* Mo2S3Se (P3m1), [11-20] axis strained by +1%, remaining dimensions unchanged: DFT-LDA energy relative to the unstrained cell 1.263 meV/atom, uniaxial stress, positive in tension 2.273 GPa
* Na2CoGeO4 (P-3m1): PET-OMat-S (machine-learned potential) volume 12.9 Å³/atom; vs lab value: Na2CoGeO4 (Pc): volume 13.38 Å³/atom (diffraction)
* InAl2PAs2 (Imm2): GFN1-xTB (tight binding) volume 22.8 Å³/atom
* aluminum nitride: GGA-PBEsol elastic constant C33 358.0 GPa, elastic constant C44 112.0 GPa, Poisson's ratio (Hill average) 0.251, Vickers hardness (empirical estimate) 18.16 GPa, longitudinal speed of sound in a polycrystal 10.55 km/s, transverse speed of sound in a polycrystal 6.077 km/s; vs lab value: C33 395 GPa (hexagonal, single crystal, 298 K), C44 124 GPa (wurtzite), Poisson's ratio 0.24 (ceramic, substrate material), Knoop hardness 1230 kgf/mm² (100 g load), longitudinal speed of sound 10.79 km/s (ceramic, average over several tests, plate impact tests), transverse speed of sound 6.27 km/s (ceramic, density 3.23 g/cm3)
* HgMg3S2Te2 (P3m1): PET-OMat-S (machine-learned potential) formation energy -0.80 eV/atom
* PtNi4CuAl6 (Pm), under uniaxial strain of +1% in the [010] direction: GGA-PBEsol lattice constant a 6.489 Å, lattice constant b 2.950 Å, lattice constant c 8.196 Å, density 7.324 g/cm³, mean distance to the nearest neighbour 2.490 Å, shortest distance from Ni to its first shell of neighbours 2.452 Å
* nickeline (nickel arsenide): MS2 volume 13.7 Å³/atom; vs lab value: volume 14.07 Å³/atom (diffraction)
* SrCaAl2O6 (P4/mmm): GGA-PBE volume 10.9 Å³/atom
* GeSn5N8 (Pm): PET-OMat-S (machine-learned potential) lowest optical phonon at the zone centre (negative if imaginary) -155.3 cm⁻¹
* Cs3NbO8 (I-42m): DFT-LDA mean electron effective mass 1.68 m_e
* SnMg (Fm-3m): GGA-PBEsol density of states within about 0.2 eV of the Fermi level 0.602 states/eV per atom, mean Fermi velocity 9.867 10⁵ m/s
* Sc2InAlO6 (R3), under biaxial strain of +2% in the (0001) plane: MACE-MPA-0 (machine-learned potential) energy relative to the unstrained cell 9.906 meV/atom, mean in-plane stress, positive in tension 6.902 GPa
* VNbSe4 (Cmmm), under biaxial strain of +1% in the (001) plane: DFT-LDA calculated band gap 0.00 eV
* Si2CGe (I-42d), under biaxial strain of +2% in the (001) plane, other dimensions fixed: GGA-PBEsol energy relative to the unstrained cell 10.90 meV/atom, mean in-plane stress, positive in tension 5.702 GPa
* fluorite-type ruthenium(IV) oxide, at 6 GPa: GGA-PBE calculated smallest direct gap 1.030 eV
* Pb2HfTiO6 (Pmm2): GGA-PBE (remark: doubtful) mean electron effective mass 1.08 m_e
* CsAu3Se2 (P-3m1), under biaxial strain of -0.75% in the (10-10) plane: r²SCAN volume 31.3 Å³/atom; vs lab value: unstrained CsAu3Se2 (P-3m1): volume 29.64 Å³/atom (diffraction)
* LiHTaNbO6 (R3): SevenNet-0 (machine-learned potential) formation energy -2.23 eV/atom
* TaNbRu2 (P4/mmm), -0.8% biaxial strain in the (001) plane: GGA-PBE density of states within about 0.2 eV of the Fermi level 0.858 states/eV per atom, mean Fermi velocity 4.101 10⁵ m/s
* Ag2AuSn (F-43m): PET-MAD-S 1.6 (machine-learned potential) volume 19.0 Å³/atom
* MnNiP (Pnma): DFT-LDA volume 10.6 Å³/atom
* K2Te (Fm-3m): WC calculated smallest direct gap 2.268 eV
* CoHgAsBr (P3m1): DFT-LDA formation energy -0.13 eV/atom
* cubic strontium magnesium tungstate, under biaxial strain of +3.6% in the (001) plane, other dimensions fixed: GGA-PBEsol calculated band gap 2.70 eV; vs lab value: unstrained Sr2MgWO6 (I4/m): optical gap 3.6 eV (onset of absorption, approximate)
* SnSi4C5 (P3m1), under uniaxial strain of -2% in the [1-100] direction: GGA-PBE lattice constant a 3.154 Å, lattice constant c 13.18 Å, density 4.206 g/cm³, mean distance to the nearest neighbour 1.910 Å, shortest distance from C to its first shell of neighbours 1.853 Å, longest distance from C to its first shell of neighbours 2.058 Å
* TeSe5 (C2), at 4.5 GPa: PET-OMAD-S+D3(BJ) (machine-learned potential) (remark: without LO-TO splitting) highest zone-center phonon frequency 226 cm-1
* MnFe3 (Pm-3m): PET-OMat-S (machine-learned potential) formation energy 0.06 eV/atom
* perovskite strontium molybdate(IV) (Pm-3m): GGA-PBEsol bulk modulus 202 GPa
* PbZnS2 (R-3m): GGA-PBEsol shear modulus (Hill average) 23.74 GPa, Young's modulus (Hill average) 64.53 GPa, elastic constant C11 99.57 GPa, elastic constant C12 65.66 GPa, elastic constant C13 58.88 GPa, elastic constant C33 123.7 GPa
* TiNbO4 (I-4m2), -1.6% uniaxial strain along [110]: WC density of states within about 0.2 eV of the Fermi level 0.635 states/eV per atom, spin polarisation near the Fermi level 50.90 %, largest spin moment on one atom 0.364 μB, energy relative to the unstrained cell 1.175 meV/atom, uniaxial stress, positive in tension -1.874 GPa
* HfTi3O8 (C2/m): HSE calculated smallest direct gap 3.491 eV
* CdZnSe2 (P-4m2): r2SCAN+D3(BJ) calculated smallest direct gap 1.352 eV; vs lab value: CdZnSe2 (alloy, F-43m): band gap 2.1 eV (experimental value quoted from Adachi's 2009 compilation)